Calculated properties

| Formula | Space group | System | Method | Result | observed |
|---|---|---|---|---|---|
| Sc3HfIr8Al4 | Pm-3m | - | r2SCAN | bulk modulus B0 217 GPa | - |
| rhombohedral Al6Yb2SrBa6O18 | R-3m | temperature: 600 | r2SCAN | max. principal κL (600 K, BTE, r2SCAN) 0.94 W/mK; direction-averaged phonon thermal conductivity of the isotopically pure crystal at 600 K from the Boltzmann transport equation with r2SCAN 0.90 W/mK; four-phonon (4ph) share of scattering among the phonons responsible for heat transport at 600 K from the Peierls–Boltzmann equation in r2SCAN 25.0 %; mean free path above which phonons carry half of the heat at 600 K (Boltzmann transport, r²SCAN) 4.1 nm; lattice thermal conductivity κa at 600 K from r2SCAN BTE calculations 0.94 W/mK; lattice thermal conductivity along the b axis at 600 K (BTE, r2SCAN) 0.94 W/mK | - |
| orthorhombic Cr3VSiB4 | Imm2 | - | r2SCAN | bulk modulus B0 295 GPa | - |
| triclinic ordered Ge0.625Si0.375S2 | P1 | - | r2SCAN, of the electrons alone, at long wavelengths | birefringence δ 0.175; n 2.172 | - |
| monoclinic AuAg2Ge2Si3P6 | Cm | - | Boltzmann equation in r2SCAN | proportion of κL due to wave-like phonon tunnelling at room temperature (Boltzmann equation, r2SCAN) 3.34 %; mean ratio of phonon line width to phonon frequency at room temperature (DFT-BTE, r2SCAN) 1.54 % | - |
| α-germanium(II) selenide | Pnma | - | optB86b-vdW | cell volume per atom 23.7 Å3/atom | volume = 22.91 Å³/atom (diffraction) |
| Be4SiP2Se3 | I-4m2 | temperature: 300 | Boltzmann equation in PET-MAD, on a structure that the potential relaxed and DFT didn't | average phonon thermal conductivity at room temperature from Boltzmann transport with an ML potential 59.68 W/mK; phonon thermal conductivity in the direction of highest conductivity at room temperature from Boltzmann transport calculations with an ML potential 72.06 W/mK; lattice thermal conductivity along the least conductive direction at room temperature (BTE, machine-learned potential) 34.94 W/mK; κL,max/κL,min at room temperature (MLIP, BTE) 2.06; Tr(κL)/3 of the isotope-pure crystal at room temperature from the phonon Boltzmann equation with an ML interatomic potential 82.28 W/mK; average phonon linewidth-to-frequency ratio at room temperature from the Boltzmann transport equation with a machine-learned interatomic potential 0.22 % | - |
| orthorhombic InCd2AsS2 (1 0 0) surface | Cmc21 | - | r2SCAN+rVV10 | surface formation energy 0.48 J m-2 | - |
| tetragonal Ga3Zn2Rh4 | I4/mmm | - | r2SCAN | magnetization M 0.00 μB/atom | - |
| rhombohedral Sn4Cu3 | R-3m | start: r²SCAN | G0W0 from r2SCAN | G0W0 electron lifetime at 2 eV 12.8 fs; G₀W₀ IMFP for 2 eV electrons 15.2 nm; G0W0 quasiparticle lifetime of holes 2 eV below the Fermi level 17.3 fs; G0W0 hole inelastic mean free path at 2 eV 13.0 nm; G₀W₀ IMFP for 5 eV electrons 2.6 nm | - |
| hexagonal RhLi2 | P6/mmm | - | r2SCAN | G 29 GPa; E-modulus 76 GPa | - |
| Rb2LiGaF6 | Fm-3m | - | r2SCAN | density 4.42 g cm⁻³; energy relative to the most stable decomposition products 9 meV/atom; cohesive energy (E_coh) 4.18 eV/atom | - |
| orthorhombic nickel tantalate | Pbcn | - | r2SCAN | frequency of the softest optical mode at the Brillouin-zone center 28 1/cm | - |
| cubic In5La3O12 (1 1 0) surface | Ia-3d | - | r2SCAN | VBM depth below vacuum 5.81 eV | - |
| Cd4In6Sb12Te | I-43m | temperature: 300, bands: hse06, carriers: electrons, doping: 19 | AMSET without the carriers' screening of phonons (r2SCAN's bands fitted to HSE06's, with spin-orbit coupling) | S (AMSET, ne = 10¹⁹ cm⁻³, T = 300 K) -351 μV/K; maximum n-type power factor at room temperature (AMSET) 21.0 μW/(cm K²); (S²σ)_max along the best-performing axis (n-type, T = 300 K, AMSET) 21.0 μW/(cm K²); ratio of the maximum n-type power factor along the best axis to the worst-axis power factor at the same carrier concentration (AMSET, 300 K) 1.0; peak n-type ZT at room temperature with an assumed lattice thermal conductivity 0.49 | - |
| rhombohedral Ta6CoZnCu8O24 | R3 | - | r2SCAN+U | maximum magnetic moment on an individual atom 2.62 μB; volume magnetization μ0M 0.00 T; energy of the lowest non-ferromagnetic order relative to the ferromagnetic state -4 meV per magnetic atom | - |
| orthorhombic ordered Sn0.2Ge0.8Se | Pnma | - | r2SCAN+rVV10 | bulk modulus B0 30 GPa | - |
| monoclinic CuB3SeS3 (1 1 0) surface | C2/m | - | r2SCAN | surface formation energy 0.62 J m-2 | - |
| LiAl2VN4 | Pmn21 | - | at 0 K, r2SCAN | maximum rij^S 2.34 pm/V; maximum ratio of clamped n³r to the dielectric constant in the field direction 2.58 pm/V; clamped n³r along the optimal direction 27.3 pm/V | - |
| rhombohedral Ta3Hg2Se6 | R3m | - | r2SCAN+rVV10, with independent particles | k_film(193 nm) 2.02; film n at 193 nm 1.82; thickness for OD 3 at 193 nm 53 nm | - |
| Li4Ga2Al | R-3m | (11-20) surface | r2SCAN | surface formation energy 0.70 J m-2 | - |
| WO3 | Pcc2 | - | HSEsol | calculated min. direct gap 3.08 eV; density 6.36 g cm⁻³; energy relative to the most stable decomposition products 32 meV/atom | WO3 (P21/c): smallest direct gap = 3.5 eV (direct optical gap, photoelectrochemical), density = 7.16 g/cm³ (crystalline, approximate) |
| Bi2Ti2O7 | P212121 | - | r2SCAN+rVV10 | calculated min. direct gap 2.91 eV | Bi2Ti2O7 (Fd-3m): band gap = 3.0 eV |
| Cu6ZnAl | Fm-3m | (111) surface | r2SCAN | surface formation energy 1.44 J m-2 | - |